Computed values

PBE gives Co1 Cu1 La1 Sn2 in P4/nmm a largest on-site spin moment of 0.000 μB.
PBE+U predicts that sodium manganese trifluoride in Pm$\bar{3}$m has a largest on-site spin moment of 4.683 μB.
PBE+U gives Ba3 Fe2 O6 in I4/mmm a largest on-site spin moment of 4.130 μB.
PBE predicts that Ba2 Cd1 Ni2 in C2/c has a largest on-site spin moment of 0.000 μB.
PBE+U gives CrTaO4 in I41md (spins ferromagnetic) a largest on-site spin moment of 2.819 μB.
PBEsol+U predicts that Mn1 Ni6 O8 in R$\bar{3}$m has a largest on-site spin moment of 3.144 μB.
LDA predicts that silver chromium diselenide in R3m (spins alternating (10-10) planes) has a largest on-site spin moment of 2.942 μB. Measurements on AgCrSe2 (layered R3m, ordered Ag) find an ordered moment of 2.58 μB (for Cr, 1.5 K, neutron powder diffraction).
PBEsol predicts that Ga1 Mo4 S4 Se4 in Cm (-0.75% uniaxial strain along [001]) has a largest on-site spin moment of 0.140 μB, an E$_{strained}$ − E$_{unstrained}$ of 0.328 meV/atom and a tension-positive uniaxial stress of -0.951 GPa.